Calculated properties

formula; symmetry; case; functional; remark; result; measured
Sc10Ga3As3; No. 189; titanium incorporated on the scandium sublattice (next to 3 As, 3 Ga and 2 Sc), 10% Ti doping; HSE06 hybrid DFT; doubtful: the average over energy may be far from the value at the Fermi level itself, and can even change the other way; DOS near EF (about ±0.4 eV) 0.477 states/eV per atom; -
Sr3Ru4Sn4; No. 217; lead incorporated on the tin sublattice, 25% Pb doping; HSE06 hybrid DFT; -; DOS near EF (about ±0.4 eV) 0.519 states/eV per atom; -
Sc5Ni2Sn; Fmmm; neutral Ni-on-Sn antisite, 32-atom cell; DFT (PBEsol); -; DOS near EF (about ±0.4 eV) 1.185 states/eV per atom; -
Fe6BSi2; No. 189; -; MGGAC; -; "DOS near EF (about ±0.4 eV) 0.412 states/eV per atom; spin polarization near EF -57.04 %; largest on-site spin moment 2.498 μ_B"; -
YB6; No. 221; -; MS-PBEl; -; DOS near EF (about ±0.4 eV) 0.119 states/eV per atom; -
Sc4GeS2; P21/m; neutral Sc vacancy (next to 2 Ge, 3 S and 1 Sc), 28-atom cell; DFT (PBEsol); -; DOS near EF (about ±0.4 eV) 0.638 states/eV per atom; -
LiNi2P2; No. 139; magnesium incorporated on the lithium sublattice, 1 in every 5 substituted; DFT (PBEsol); -; DOS near EF (about ±0.4 eV) 0.494 states/eV per atom; -
VSe; No. 194; phosphorus incorporated on the vanadium sublattice, 1 in every 18 substituted; DFT (PBEsol); not the ground state; "DOS near EF (about ±0.4 eV) 0.951 states/eV per atom; spin polarization near EF 42.21 %; net spin magnetization integrated over the cell 34.3 μ_B; largest on-site spin moment 1.901 μ_B"; -
Mg2MnIr5B2; No. 127; -; optB88-vdW; not the ground state; "DOS near EF (about ±0.4 eV) 0.363 states/eV per atom; spin polarization near EF 35.82 %; largest on-site spin moment 2.773 μ_B"; -
rock-salt NbC; Fm-3m; Sb substituting for Nb, 1 in 16; DFT (PBEsol); -; DOS near EF (about ±0.4 eV) 0.350 states/eV per atom; -
Heusler TiCo2Al; -; -; rSCAN; -; "DOS near EF (about ±0.4 eV) 0.338 states/eV per atom; spin polarization near EF 90.01 %; largest on-site spin moment 0.782 μ_B"; ordered moment 0.35 μB (for Co)
Sc4AgZn2In; No. 166; mercury incorporated on the zinc sublattice, 1 in every 8 substituted; MS0; -; DOS near EF (about ±0.4 eV) 0.703 states/eV per atom; -
GeSi7; No. 166; aluminum incorporated on the silicon sublattice (next to 6 Si), 1 in every 28 substituted; HSE06 hybrid DFT; -; DOS near EF (about ±0.4 eV) 0.393 states/eV per atom; -
Co2Ag3Cu3; No. 166; nickel incorporated on the copper sublattice (next to 6 Co and 6 Cu), 16.7% Ni doping; r2SCAN meta-GGA; -; "DOS near EF (about ±0.4 eV) 0.550 states/eV per atom; spin polarization near EF -51.35 %; largest on-site spin moment 2.052 μ_B"; -
LaPdBi2; C2/m; Mg substituting for Bi (4-fold site), 1 in 16; DFT (PBEsol); -; DOS near EF (about ±0.4 eV) 0.540 states/eV per atom; -
eta2-AlCu; -; mercury incorporated on the aluminum sublattice (next to 3 Al and 8 Cu), 5% Hg doping; mBEEF; -; DOS near EF (about ±0.4 eV) 0.214 states/eV per atom; -
Mg3Y3IrAgCu; P3; -; r2SCAN+SOC; -; DOS near EF (about ±0.4 eV) 0.709 states/eV per atom; -
Mg2La3Au3Sn; No. 38; gallium incorporated on the magnesium sublattice, 1 in every 8 substituted; BEEF-vdW; -; DOS near EF (about ±0.4 eV) 0.667 states/eV per atom; -
Au5Ag; P4/mmm; neutral Au vacancy (site 2 of 3), 24-atom cell; r2SCAN meta-GGA; -; DOS near EF (about ±0.4 eV) 0.289 states/eV per atom; -
MoAl5; No. 182; antimony incorporated on the molybdenum sublattice, 1 in every 8 substituted; mBEEF; -; DOS near EF (about ±0.4 eV) 0.311 states/eV per atom; -
ZrCo4Cu; No. 216; cadmium incorporated on the copper sublattice, 1 in every 4 substituted; HSE06 hybrid DFT; doubtful: the cell isn't fully relaxed; "DOS near EF (about ±0.4 eV) 0.409 states/eV per atom; spin polarization near EF -14.33 %; net spin magnetization integrated over the cell 26.28 μ_B; largest on-site spin moment 1.995 μ_B"; -
Ru3AuAl4; No. 47; -; DFT (PBEsol); -; DOS near EF (about ±0.4 eV) 0.291 states/eV per atom; -
TaVPd6; No. 123; titanium incorporated on the vanadium sublattice, 1 in every 4 substituted; r2SCAN meta-GGA; -; "DOS near EF (about ±0.4 eV) 0.510 states/eV per atom; net spin magnetization integrated over the cell 7.977 μ_B; largest on-site spin moment 2.251 μ_B"; -
CrB-type NiB; -; oxygen incorporated on the boron sublattice, 8.33% O doping; vdW-DF-cx+U; -; DOS near EF (about ±0.4 eV) 0.297 states/eV per atom; -
LaPdZn2Si; No. 44; indium incorporated on the silicon sublattice, 20% In doping; SOGGA; -; DOS near EF (about ±0.4 eV) 0.530 states/eV per atom; -
Fe3Ru5Co2Ni4; No. 38; -; BEEF-vdW; -; "DOS near EF (about ±0.4 eV) 1.425 states/eV per atom; spin polarization near EF -8.11 %; largest on-site spin moment 2.510 μ_B"; -
Y2Cu2Te; No. 187; manganese incorporated on the copper sublattice (site 2 of 2), 12.5% Mn doping; TASK; -; "DOS near EF (about ±0.4 eV) 0.487 states/eV per atom; spin polarization near EF -13.00 %; largest on-site spin moment 4.005 μ_B"; -
NbSe2; No. 194; platinum incorporated on the niobium sublattice (site 2 of 2), 1 in every 16 substituted; rev-vdW-DF2; doubtful: the cells may differ in a second way, such as a distortion that only some of them made, so their differences needn't come from the stated change; DOS near EF (about ±0.4 eV) 0.524 states/eV per atom; -
CrMn3S6; R-3; neutral F interstitial, 30-atom cell; DFT (PBEsol); -; "DOS near EF (about ±0.4 eV) 0.561 states/eV per atom; spin polarization near EF -18.00 %; net spin magnetization integrated over the cell 15.74 μ_B; largest on-site spin moment 2.614 μ_B"; -
Fe3Ir; No. 225; -; DFT (PBEsol); -; "DOS near EF (about ±0.4 eV) 0.900 states/eV per atom; spin polarization near EF 2.48 %; largest on-site spin moment 2.700 μ_B"; -
Co3NiSe4S4; C2/m; -; r2SCAN meta-GGA; -; DOS near EF (about ±0.4 eV) 0.529 states/eV per atom; -
V8Pd; No. 139; -; vdW-DF2; -; DOS near EF (about ±0.4 eV) 1.172 states/eV per atom; -